Computed values

r2SCAN run on monoclinic Sn (space group C2/m, No. 12) finished: ΔH_f = 0.07 eV/atom; vs experimental value: Sn (grey, Fd-3m): formation enthalpy = -2.1 kJ/mol (298 K)
PBE run on tetragonal USi2 finished: ΔH_f = -0.34 eV/atom; vs experimental value: formation enthalpy = -131 kJ/mol, or -0.451 eV/atom (direct-reaction calorimetry)
r2SCAN+U run on Ag2CoCl6 (space group P-1) finished: ΔH_f = -0.68 eV/atom
r2SCAN run on monoclinic Eu2SiS4 (space group P21, No. 4) finished: theoretical minimum direct energy gap = 0.37 eV
r2SCAN+U run on NaVO2 (space group R-3m) finished: maximum on-site magnetic moment = 1.52 Bohr magnetons, spontaneous magnetization = 0.00 T, E(lowest non-FM order) − E(FM) = -45 meV per magnetic atom; vs experimental value: NaVO2 (C2/m): ordered moment = 0.98 μB (powder, for V)
r2SCAN run on hexagonal Sr2MnSiF2 (space group P63/mmc, No. 194) finished: net magnetic moment μ = 0.00 μB per atom
PBE run on orthorhombic HfTa2B4 (space group Immm, No. 71) finished: density = 12.89 g/cc, energy relative to competing phases = 16 meV atom⁻¹, cohesive energy of the solid = 7.70 eV/atom, electronic density of states at the Fermi level N(E_F) = 0.14 per eV per atom
PBEsol run on CaMnN2 (space group I-42d) finished: net magnetic moment μ = 0.00 μB per atom